When CdS₄Tb₂ (Fd-3m) is calculated with DFT-r2SCAN (remark: 4f levels left out), the calculated electronic band gap is 1.5 eV.
We ran DFT-HSE06 on As2O5 (Pnna) and found that its calculated electronic band gap is 4.0 eV.
We ran HSE06+D3 on ordered CaHg₂.₅Cd₂.₅O₆HCl (R3m) and found that its calculated electronic band gap is 2.4 eV.
We ran DFT-HSE06 on K₄MgS₃ (P-1) and found that its calculated electronic band gap is 3.7 eV.
We ran r2SCAN+U on FeO₁₆Sn₃Ti₄ (C2/m) and found that its calculated electronic band gap is 0.6 eV.
We ran DFT-r2SCAN on Bi₂₄Pb₃S₄Se₁₂Te₁₂Th (Cm) and found that its calculated electronic band gap is 0.0 eV.
We ran DFT-HSE06 on Bi2HgO4 (C2/m) and found that its calculated electronic band gap is 3.0 eV.
When ordered Ge₀.₇₅Si₀.₂₅O₂ (P2₁/c) is calculated with DFT-HSE06, the calculated electronic band gap is 4.4 eV.
When Al₇As₄PS₃ (Pmc2₁) is calculated with DFT-HSE06, the calculated electronic band gap is 2.9 eV.
We ran DFT-r2SCAN on Mg₂Y (Cmcm) and found that its calculated electronic band gap is 0.0 eV.
We ran DFT-HSE06 on Ge₂S₃Sn (P2₁/m) and found that its calculated electronic band gap is 0.7 eV.
When ordered Ba₀.₅Ca₀.₅Al₂Si₂O₈ (P-1) is calculated with DFT-r2SCAN, the calculated electronic band gap is 5.4 eV.
When ordered Sn₀.₁₂₅Ge₀.₈₇₅ (P-43m) is calculated with DFT-HSE06, the calculated electronic band gap is 0.2 eV. As measured, Sn0.125Ge0.875 (alloy, Fd-3m) has a band gap of 0.46 eV (film, 295 K, photoluminescence peak).
When RbMgBO3 (C2/m) is calculated with DFT-r2SCAN, the calculated electronic band gap is 3.8 eV.
We ran DFT-HSE06 on Gd2ScGaO6 (P21/c) and found that its calculated electronic band gap is 6.4 eV.
We ran DFT-r2SCAN on La₆Rh₅ (P-31m) and found that its calculated electronic band gap is 0.0 eV.
We ran DFT-HSE06 on Ge₃KP₃ (C2/m) and found that its calculated electronic band gap is 1.0 eV.
When Cl₃GaV (R3c) is calculated with DFT-HSE06, the calculated electronic band gap is 3.7 eV.
We ran DFT-HSE06 on B₂BiLuO₆ (R-3) and found that its calculated electronic band gap is 5.2 eV.
When NaSi13C12H9 (P1) is calculated with evGW0, the calculated electronic band gap is 4.6 eV.
We ran HSEsol on AlBiCu₁₆Si₇Te₃₂Zn₇ (Cm) and found that its calculated electronic band gap is 0.7 eV.
When Al₄As₁₀Cs₃Ga₉ (Pm-3) is calculated with DFT-HSE06, the calculated electronic band gap is 0.1 eV.
When HfNZr₄ (C2/c) is calculated with DFT-r2SCAN, the calculated electronic band gap is 0.0 eV.
When Ge₆Mg₄Pt₃Rh₄ (Pm-3n) is calculated with DFT-r2SCAN, the calculated electronic band gap is 0.0 eV.
We ran r2SCAN+rVV10 on As₇Ca₂Li₆Rh₆ (P-6) and found that its calculated electronic band gap is 0.0 eV.
When LaNbNi₂Si₂ (P-6m2) is calculated with DFT-r2SCAN, the calculated electronic band gap is 0.0 eV.
When delafossite AgInO2 (R-3m) is calculated with DFT-HSE06, the calculated electronic band gap is 1.6 eV. When it is measured, the band gap is 1.9 eV (α, delafossite).
When As₃BO₆ (P-1) is calculated with HSEsol, the calculated electronic band gap is 5.3 eV.
When H₂Mg₄Mo₂N₁₀W₃ (Cmcm) is calculated with DFT-HSE06, the calculated electronic band gap is 1.5 eV.
When Bi₁₂Se₁₉ (R-3m) is calculated with r2SCAN+rVV10, the calculated electronic band gap is 0.0 eV.
We ran G0W0 with spin-orbit coupling on BaH₃KN₂ (P2₁/m) and found that its calculated electronic band gap is 2.9 eV.
When Ruddlesden–Popper Ba₃O₇Zr₂ is calculated with DFT-HSE06, the calculated electronic band gap is 4.7 eV.